cubic In₂MnZnF₆ (Fm-3m), ε_[110] = -3%, uniaxial | DFT-r2SCAN | maximum site-projected spin moment 4.420 Bohr magnetons | element-resolved orbital moment for the most magnetic element 0.002 Bohr magnetons | E(ε) − E(0) 2.666 meV/atom | applied uniaxial stress (σ > 0 for tension) -2.031 GPa
rhombohedral CsCrSe₂ (R-3m) | PBEsol+SOC | maximum site-projected spin moment 3.007 Bohr magnetons | largest absolute orbital contribution to an atom's magnetic moment 0.002 Bohr magnetons
monoclinic NiOF₃ (C2/m), ε_[010] = -2.4%, uniaxial | r2SCAN+rVV10 | maximum site-projected spin moment 2.045 Bohr magnetons | applied uniaxial stress (σ > 0 for tension) -2.754 GPa
tetragonal SrVO₂H (P4/mmm) | rSCAN | maximum site-projected spin moment 1.668 Bohr magnetons [expt.: ordered moment 1.56 μB (for V)]
cubic CsRbCdNiF₆ (F-43m), spin-polarized, FM | MS0 | maximum site-projected spin moment 1.780 Bohr magnetons
rhombohedral LaCuF₆ (R-3) | sX-LDA | maximum site-projected spin moment 1.385 Bohr magnetons
monoclinic H₄CrO₂Cl₂ (C2/m), parallel spin configuration | DFT-r2SCAN | maximum site-projected spin moment 3.071 Bohr magnetons
CaCu3O4 (Cmmm), -1% uniaxial strain along [010] | DFT-HSE06 (remark: doubtful) | maximum site-projected spin moment 0.649 Bohr magnetons
Pr2S2Te (I4/mmm) | DFT-HSE06 | maximum site-projected spin moment 1.898 Bohr magnetons
CaMnWO6 (P312) | LAK | maximum site-projected spin moment 2.885 Bohr magnetons
ScMnS3 (Pnma) | DFT-HSE06 | maximum site-projected spin moment 3.991 Bohr magnetons
trigonal SnTaVS₆ (P-31m) | HSE12s (remark: not the ground state) | maximum site-projected spin moment 1.773 Bohr magnetons
rhombohedral C₆H₁₈Cr₂N₁₂ (R-3), +1.6% [1-100] uniaxial strain, lateral dimensions fixed | r2SCAN0 | maximum site-projected spin moment 2.743 Bohr magnetons
orthorhombic CuSiO₃ (copper(II) metasilicate) (Pmma), under biaxial strain of -1.6% in the (001) plane | PBE0 (remark: not the ground state) | maximum site-projected spin moment 0.750 Bohr magnetons
triclinic CoMn₂TaO₆ (P1) | optB86b-vdW | maximum site-projected spin moment 3.985 Bohr magnetons
rhombohedral Co₃BiO₈ (R-3m), 20 GPa | DFT-HSE06 | maximum site-projected spin moment 0.513 Bohr magnetons